Calculated properties

MnU2O6 [P42/mnm] was studied in r2SCAN+U, where its rise of pressure for each kelvin at fixed volume and 300 K by r2SCAN+U equals 1.91 MPa/K.

Within DFT-r2SCAN, LiNbF6 [P4_2/m] is found to have a calculated least direct gap of 6.00 eV.

YBi3O6 [R-3] was studied in DFT-r2SCAN, where its volume equals 17.3 Å³ per atom.

Fr2KYCl6 [C2/m] was studied in r2SCAN0, where its calculated band gap equals 7.48 eV.

As measured, GaP (F-43m) has a volume of 20.24 Å³/atom (diffraction). Within DFT-r2SCAN, wurtzite GaP is found to have a volume of 20.2 Å³ per atom.

RhVO4 [P-421m] was studied in r2SCAN+rVV10, where its volume equals 10.0 Å³ per atom.

LaLuO3 [Pnma] was studied in DFT-r2SCAN, where its energy of formation equals -3.78 eV per atom.

TaNi6Ga [P4/mmm] was studied in DFT-r2SCAN, where its volume equals 11.5 Å³ per atom.

Within r2SCAN+rVV10, permingeatite (Cu3SbSe4) is found to have a net moment of 0.00 μB per atom.

Within DFT-HSE06, KBiTe2 [R-3m] is found to have a volume of 37.0 Å³ per atom.

Na3AgSe2 [R-3c] was studied in DFT-r2SCAN, where its calculated band gap equals 2.23 eV.

Experimentally, BiOCl (P4/nmm) has a formation enthalpy of -87.7 kcal/mol (298 K). Within r2SCAN+rVV10, tetragonal BiOCl [P4/nmm] is found to have an energy of formation of -1.50 eV per atom.